First-principles data

Within r2SCAN, Ti₃CrGa₂C₂ (P3m1) is found to have an energy of formation of -0.66 eV/atom.

Ba₂Pd₃Sn (R3̄m) was studied in r2SCAN, where its energy of formation equals -0.64 eV/atom.

Within r2SCAN, TaPtCu (P6̄m2) is found to have an energy of formation of -0.41 eV/atom.

Within r2SCAN, Tl2Ti4O9 (C2/m) is found to have an energy of formation of -2.83 eV/atom.

C₁₀H₁₇Cl₄N₃V (P1̄) was studied in r2SCAN+rVV10, where its energy of formation equals -0.29 eV/atom.

K₃Sn(CO₃)(PO₄) (P2₁/m) was studied in r2SCAN, where its energy of formation equals -2.05 eV/atom.

CeDy₂TmN₄ (P2/m) was studied in r2SCAN, where its energy of formation equals -1.93 eV/atom.

TaNi₂Pd (I4/mmm) was studied in r2SCAN, where its energy of formation equals -0.32 eV/atom.

Cs2TlBr3 (C2/m) was studied in r2SCAN+rVV10, where its energy of formation equals -1.64 eV/atom.

Sc6SnGe2Te3 (C2/m) was studied in r2SCAN, where its energy of formation equals -1.12 eV/atom.

Within r2SCAN+rVV10, RbKCa₂Sb₂ (P4mm) is found to have an energy of formation of -0.98 eV/atom.

Within r2SCAN, Zr10Sn3Sb3 (P-62m) is found to have an energy of formation of -0.71 eV/atom.

LaAmCl₄ (C2/c) was studied in r2SCAN+rVV10, where its energy of formation equals -2.56 eV/atom.

Within r2SCAN, VCuGaAl (Pmmm) is found to have an energy of formation of -0.26 eV/atom.

Within r2SCAN+U+rVV10, Tl₂Mn₂Cl₇ (C2/m) is found to have an energy of formation of -1.32 eV/atom.

Within r2SCAN+U, Sr₄Cu₆F₁₉ (I23) is found to have an energy of formation of -2.80 eV/atom.

K₄Cr₃Cl₁₀ (I4/mmm) was studied in r2SCAN+U+rVV10, where its energy of formation equals -1.78 eV/atom.

Within r2SCAN, Y₂InO₄Br (Cmcm) is found to have an energy of formation of -2.97 eV/atom.

LiYOSe (P4/nmm) was studied in r2SCAN, where its energy of formation equals -2.65 eV/atom.

Cu₃RhF₉ (Cc) was studied in r2SCAN+U, where its energy of formation equals -1.74 eV/atom.

Ni₂Pt (C2/m) was studied in r2SCAN, where its energy of formation equals -0.09 eV/atom.

ScGaGe (Cmcm) was studied in r2SCAN, where its energy of formation equals -0.56 eV/atom.

Ti₅IrZn₂ (I4/mmm) was studied in r2SCAN, where its energy of formation equals -0.40 eV/atom.

Within r2SCAN, Na₆VO₅Br (F4̄3m) is found to have an energy of formation of -2.04 eV/atom.

K₃Tm₂BiSe₆ (C2/m) was studied in r2SCAN+rVV10, where its energy of formation equals -1.67 eV/atom.

Au3InGa2 (P21/m) was studied in r2SCAN, where its energy of formation equals -0.18 eV/atom.

Within r2SCAN, SnB2S4 (P21/c) is found to have an energy of formation of -0.48 eV/atom.

Within r2SCAN, LiYAsH (P4/nmm) is found to have an energy of formation of -1.11 eV/atom.

Rb₄BiPu₃O₁₂ (I4/mmm) was studied in r2SCAN, where its energy of formation equals -2.41 eV/atom.

yttrium oxyfluoride (Pnma) was studied in r2SCAN, where its energy of formation equals -4.19 eV/atom. Experimentally, YOF (R-3m) has a formation enthalpy of -1235 kJ/mol (powder, 298 K, oxide melt drop solution calorimetry).

Within r2SCAN+rVV10, Pd₂AuF₁₁ (Ibam) is found to have an energy of formation of -1.24 eV/atom.

La₃Ce₂NpN₆ (C2/m) was studied in r2SCAN, where its energy of formation equals -1.61 eV/atom.